Calculated properties

Sr2TiSnO6 (I4/m), (100) surface, 5.6 Å film
functional: DFT-PBE
electron affinity: 2.5 eV

tetragonal ordered Sc0.5Al0.5N (110) (P4/mmm), t_film = 12.9 Å
functional: DFT-PBEsol
electron affinity: 2.5 eV

trigonal Te (0001) (P3121), t_film = 9.9 Å
functional: DFT-PBE
surface energy: 0.3 J/m2

rhombohedral ordered In0.5Ga0.5P (R-3m), neutral vacant indium site (Va_In), supercell size: 28 atoms, reference: pure elements
functional: DFT-r2SCAN
formation energy: 2.0 eV

monoclinic ordered W0.5Mo0.5S2 (C2/m), 2D form, 2-layer
functional: HSE06@PBE
computed band gap: 1.8 eV
measured: W0.5Mo0.5S2 (alloy, P63/mmc): optical gap = 1.87 eV (1 layer, reflectance contrast at room temperature)

trigonal HfPt2Se6 (P-3m1)
functional: PBE+D3(BJ)
density of states within about 0.4 eV of the Fermi level: 0.168 states/eV per atom

TiV3Al2C2 (P3m1), Cd substituting for Al (next to 6 Al and 6 V), 1 in 8
functional: DFT (LDA)
remark: doubtful: it includes the strain energy of another functional's geometry
substitution energy: 0.9 eV

tetragonal ordered Mg0.5Zn0.5F2 (100) (P-421m), t_film = 9.5 Å
functional: DFT-HSE06
computed smallest direct gap: 6.835 eV